Simulation summary

We ran DFT (PBE) on CdGe2Te3 in P-3m1 (remark: doubtful) and found that its electronic density of states near the Fermi level (within about 0.2 eV) is 0.095 states/eV per atom.

We ran TPSS on Sn3S2Se4 in P3m1 and found that its calculated direct band gap is 1.089 eV.

We ran DFT (PBEsol) on Fe2PtNi in P3m1 (remark: doubtful) and found that its average volume per atom is 12 Å^3/atom.

We ran DFT (PBEsol) on Ga2AlN3 in P6_3mc ((10-10) plane strained biaxially by -1%) and found that its direction-averaged hole mass mh (harmonic mean) is 0.588 mₑ, its ΔE vs. the undeformed cell is 2.850 meV/atom and its mean in-plane stress σ∥ (positive = tensile) is -4.027 GPa.

We ran PBE0@PBE on RbLuAsI in R3m (at 4 GPa) and found that its calculated band gap is 3.0 eV.

We ran DFT-LDA on Pb3ZnO4 in P4/mmm and found that its average volume per atom is 16 Å^3/atom.

We ran DFT-LDA on V2CN in P4/mmm (at 8 GPa) and found that its electronic density of states near the Fermi level (within about 0.2 eV) is 0.612 states/eV per atom and its ⟨vF⟩ is 4.785 10⁵ m/s.

We ran DFT (PBEsol) on FeNi2O3 in P-3m1 (remark: not the ground state) and found that its largest atomic spin magnetic moment is 3.494 Bohr magnetons.

We ran PBE+D3(BJ) on TaMoS4 in P-3m1 ((10-10) plane strained biaxially by -1.6%) and found that its average volume per atom is 18 Å^3/atom.

We ran DFT (PBEsol) on tin nitride in P31c (+1.2% [1-100] uniaxial strain) and found that its ΔE vs. the undeformed cell is 0.949 meV/atom and its uniaxial normal stress (compression negative) is 1.467 GPa.

We ran r2SCAN meta-GGA on ordered Hf0.25Ti0.75N in C2/m ((001) plane strained biaxially by +4.5%) and found that its electronic density of states near the Fermi level (within about 0.2 eV) is 0.464 states/eV per atom, its ΔE vs. the undeformed cell is 65.99 meV/atom and its mean in-plane stress σ∥ (positive = tensile) is 21.66 GPa.

When ordered ScIn1.5Ga1.5O6 in R3 is calculated with MACE-MPA-0 (machine-learned potential), the VRH shear modulus G is 66.55 GPa, the modulus of elasticity (Hill average) is 175.4 GPa, the elastic stiffness constant C11 is 278.6 GPa, the elastic stiffness constant C12 is 141.4 GPa, the elastic stiffness constant C13 is 98.13 GPa and the elastic stiffness constant C33 is 227.4 GPa.

We ran DFT (PBE) on ordered CaZr0.5Ti0.5O3 in P4mm (remark: doubtful) and found that its direction-averaged hole mass mh (harmonic mean) is 1.532 mₑ.

We ran DFT (PBEsol) on Ba3ZrTi2O9 in P4/mmm ((001) plane strained biaxially by +1%) and found that its unit cell dimension a is 4.104 angstrom, its unit-cell parameter c is 12.03 angstrom, its density ρ is 6.090 g/cm3, its mean nearest-neighbour (NN) spacing is 2.170 angstrom, its d_min(O–first shell) is 1.934 angstrom and its largest O–ligand distance in the first coordination shell is 2.120 angstrom.

Experiment gives NbN (phase not stated) a formation enthalpy of -237.7 kJ/mol (298 K). We ran DFT (PBE) on zinc-blende niobium nitride in F-43m and found that its ΔEf is -0.7 eV/atom.

When AuCu2Sn in Amm2 ((001) plane strained biaxially by -0.5%) is calculated with PET-OMat-S (machine-learned potential), the average volume per atom is 16 Å^3/atom.

We ran GFN1-xTB (tight binding) on InGa2N3 in I-4m2 (-1% [001] uniaxial strain) and found that its lowest Γ-point phonon frequency excluding acoustic modes (imaginary reported as negative) is 89.00 1/cm.

When HfNbCN in P3m1 is calculated with DFT (PBE), the density ρ is 10.73 g/cm3, the mean nearest-neighbour (NN) spacing is 2.239 angstrom, the unit cell dimension a is 3.127 angstrom, the unit-cell parameter c is 5.435 angstrom and the average distance from the Nb site to its 6 nearest neighbors is 2.239 angstrom.

We ran HSE06@PBE on KO4I in I4_1/a (in the unit cell of KO4Br) and found that its calculated band gap is 4.1 eV.

We ran r2SCAN+D3(BJ) on Cu3S2Se in P-6m2 (+2.4% [0001] uniaxial strain) and found that its electronic density of states near the Fermi level (within about 0.4 eV) is 0.293 states/eV per atom.

We ran DFT (PBE) on ordered PbZr0.5Ti0.5O3 in P4mm and found that its structural energy difference relative to the Pmm2 form is -7.69 meV/atom.

Experimentally, OsSi (P213) has a volume of 13.22 Å³/atom (diffraction). We ran DFT-LDA on B2 osmium monosilicide and found that its average volume per atom is 13 Å^3/atom.

Measurements on Ag2CO3 (P21/m) find a density of 6.08 g/cm³ (298 K). When silver carbonate in C2/c is calculated with DFT (PBE), the density ρ is 5.021 g/cm3, the mean nearest-neighbour (NN) spacing is 1.563 angstrom, the unit cell dimension a is 7.763 angstrom, the unit-cell parameter b is 9.495 angstrom, the unit-cell parameter c is 6.257 angstrom and the ∠(a, c) of the conventional cell is 127.7 deg.

When LiV3Zn2O8 in C2/m is calculated with PBE+U, the ΔEf is -2.3 eV/atom.